Simulation summary

## AgPS [Pnma], +2.4% biaxial strain parallel to (001), zero out-of-plane strain
r2SCAN results
lowest zone-center optical phonon frequency (negative if imaginary): 23.69 cm⁻¹

## Cd4SSeTe2 [P-42m], shear strain of +2.25% between the [001] and [100] directions
PBEsol results
lowest zone-center optical phonon frequency (negative if imaginary): 37.95 cm⁻¹

## ordered PtSe1.2Te0.8 [P3m1], +1.5% strain applied along the [11-20] axis
r²SCAN+SOC results
mean density of states in a window of roughly ±0.4 eV centred on EF: 0.316 states/eV per atom

## HSbS2 [C2/m], +2.4% biaxial strain parallel to (010), zero out-of-plane strain
HSE06+D3(BJ) results
calculated bandgap: 1.95 eV

## Ba2Ga4SeS3Te4 [Pm]
r2SCAN results
average bond length from Se to its 2 closest atoms: 2.433 Å

## Be3Zn2Se2Te3 [R3m]
TM results
electron band mass: 0.20 m_e

## NbCo5 [Cmmm]
PBEsol results
bulk modulus K: 236 GPa

## NaAuF4 [I4/mcm]
PBEsol results
lowest zone-center optical phonon frequency (negative if imaginary): 52.73 cm⁻¹

## In2CF2 [P-3m1]
PBEsol results
remark: without LO-TO splitting
top zone-centre optical mode: 455 cm⁻¹

## TiPdGe [F-43m]
LDA results
V/N: 16.5 Å³/atom
lab value: TiPdGe (P-62m): volume 15.52 Å³/atom (293 K, diffraction)

## CuNi4Zn5 [P4/mmm]
r2SCAN results
V/N: 11.7 Å³/atom

## ScNbMoGa [P4mm], +1% biaxial strain parallel to (110), zero out-of-plane strain
HISS results
lowest zone-center optical phonon frequency (negative if imaginary): 86.08 cm⁻¹

## VAgAl2 [P4/mmm]
PBEsol+DMFT results
maximum PM-phase persistent d-shell moment: 0.246 Bohr magnetons
maximum short-time (τ = 0) d-shell moment: 1.857 Bohr magnetons
quasiparticle mass enhancement 1/Z: 1.246

## manganese tetraboride [Pnnm]
r2SCAN results
net magnetization: 0.13 μ_B/atom

## Mn3FeAu2C2 [Pm]
LDA results
net magnetization: 1.14 μ_B/atom

## K3ClBr2 [P-3m1], at 1 GPa
r²SCAN+D4 results
static dielectric constant ε0: 4.4